Simulation summary

Compound & Space group & Case & Theory & Computed smallest direct gap [eV] & measured \\
\hline
Ga2PAs & R3m & - & PBE & 0.705 & GaP0.5As0.5 (alloy, F-43m): smallest direct gap = 2.04 eV (polycrystal, 1e+17 carriers per cm³, 300 K, electroreflectance) \\
CsO3Cl & R3m & biaxial ε_∥ = -1.5%, (11-20) plane & PBE0@PBE & 7.814 & - \\
HfTiSnSiO8 & I-4m2 & at 4 GPa & HSE06 & 4.570 & - \\
MgTaNbO6 & P-421m & -2.4% uniaxial strain parallel to [001] & HSE06@PBE & 4.380 & - \\
GeSb2Se2Te2 & - & 2D sheet & HSE06@PBE & 1.031 & - \\
ordered Si0.5Ge0.5O2 & P21/c & biaxial ε_∥ = +1.5%, (001) plane & HSE06@PBE & 4.864 & - \\
Pb2TiSnO6 & I4mm & at 6 GPa & PBE0 & 4.509 & - \\
Ba2SrTi3O9 & P-3m1 & -2% uniaxial strain parallel to [11-20] & PBE & 1.835 & - \\
wurtzite zinc selenide & P63mc & - & PBEsol & 1.268 & band gap = 2.8 eV (wurtzite, 0 K, direct) \\
Na2PdC2 & P-3m1 & - & HSE06@PBE & 1.733 & smallest direct gap = 2.09 eV (powder, diffuse reflectance) \\
ordered Ge0.3Si0.7 & R3m & - & PBE & 0.853 & - \\
GaS & P63mc & - & PBEsol+D3(BJ) & 1.515 & GaS (hexagonal layered, P63/mmc): smallest direct gap = 3.1 eV \\
ordered MoS1.5Te0.5 & P3m1 & - & HSE06 & 1.158 & - \\
2H-CuAlO2 & P63/mmc & - & PBE0 & 4.765 & - \\
Pb2SbTaO6 & Pmm2 & - & r2SCAN+rVV10 & 1.298 & - \\
BiAlO3 & P4mm & - & HSE06@PBE & 3.494 & - \\
Na3As-type potassium arsenide & - & - & r²SCAN & 0.510 & - \\
Zr3Si3N8 & Pm & - & HSEsol & 3.035 & - \\
MgPb5Se3Te3 & P3m1 & - & HSEsol & 1.499 & - \\
InGaS2 & R3m & - & PBE+D4 & 0.925 & - \\
ordered Mg0.5Cd0.5Se & I-42d & - & PBEsol & 1.488 & - \\
wurtzite cadmium sulfide & - & biaxial ε_∥ = +1.6%, (0001) plane & r²SCAN & 1.352 & unstrained CdS (wurtzite, P63mc): band gap = 2.45 eV \\
antifluorite Li2S & Fm-3m & +1.2% biaxial strain in the (110) plane & r²SCAN & 4.723 & - \\
ordered Sc0.5Al0.5N & C2/m & - & GW (G₀W₀@PBEsol) & 3.451 & - \\